First-principles data

4H-carborundum, under 9 GPa pressure by PBE+D4 → V/N 9.9 Å^3/atom; vs measured: SiC (R3m) at ambient pressure: volume 10.33 Å³/atom (diffraction)
Co [Fm-3m] by PBEsol (remark: doubtful) → ρ_calc 9.425 g/cm3; vs measured: density 8.7 g/cm³ (β, 293 K)
Ni₂PtPd [I4/mmm] by PET-OMat-S (machine-learned potential) → c44 109.5 GPa, Voigt-Reuss-Hill Poisson ratio ν_VRH 0.327, longitudinal wave velocity of the polycrystalline aggregate 4.752 km/s, polycrystalline shear wave velocity 2.407 km/s, Debye temperature from elastic constants 339.6 K
Ga₆TeSe₃S₂, sheet by r2SCAN (remark: doubtful) → E_vac − E_CBM 3.76 eV
Ti₄NiP [P4/mcc], +1.5% (100) biaxial strain, out-of-plane dimension fixed by PBEsol → density of electronic states g(E) within roughly 0.4 eV on either side of the Fermi level 1.069 states/eV per atom, strain energy E_s 6.531 meV/atom
Cr₃Nb₅VO₂₁ [Cm] by PBE+U → a 20.49 Å, unit-cell parameter b 3.849 Å, c 12.06 Å, cell angle beta (conventional cell) 121.0 °
Sm-123 [Pmmm] by PBEsol → maximum distance from Sm to its first-shell neighbors 2.419 Å
LaFeO₂S [P4/mmm] by PBEsol → density of electronic states g(E) within roughly 0.2 eV on either side of the Fermi level 0.572 states/eV per atom, spin polarization near E_F -58.33 %, largest single-site spin moment (m_max) 2.820 μB
TaNiAl₂ [I4̄m2], uniaxial strain ε = -3% along [001] by PBE → a 3.847 Å, c 7.922 Å, ρ_calc 8.315 g/cm3, average nearest-neighbour interatomic distance 2.721 Å, shortest bond length from Ta to its first coordination sphere 2.721 Å, maximum distance from Ta to its first-shell neighbors 2.761 Å
BaRu2P2 [I4/mmm] by PBE → ρ_calc 6.645 g/cm3, average nearest-neighbour interatomic distance 2.551 Å, a 4.056 Å, c 12.19 Å, average P-site bond length (4 nearest neighbors) 2.327 Å
NbMn₂Al [Fm3̄m], NSP calculation by r2SCAN+rVV10 → density of electronic states g(E) within roughly 0.4 eV on either side of the Fermi level 1.347 states/eV per atom
InAl3As4 [P-43m], +1.5% uniaxial strain along [001] by PBE → ρ_calc 4.111 g/cm3, average nearest-neighbour interatomic distance 2.517 Å, shortest bond length from In to its first coordination sphere 2.641 Å, maximum distance from In to its first-shell neighbors 2.641 Å, average strain perpendicular to the loading direction -0.478 %
Cd₂InGaO₅ [P6₃/mmc] by LDA (remark: doubtful: it includes the strain energy of another functional's geometry) → enthalpy of formation -1.54 eV/atom
wurtzite cadmium(II) selenide [P6₃mc], +1.2% isotropic strain within the (0001) plane by PET-OMAD-S (machine-learned potential) → V/N 28.5 Å^3/atom; vs measured: unstrained CdSe (P63mc): volume 28.05 Å³/atom (diffraction)
half-Heusler NbFeBi by WC → CBM effective mass 0.34 m_e
cubic strontium titanium oxide, uniaxially strained by +3% along [001], zero transverse strain by rigid-ion Morse (force field) → lowest zone-centre optic mode frequency (negative when imaginary) 154.6 cm^-1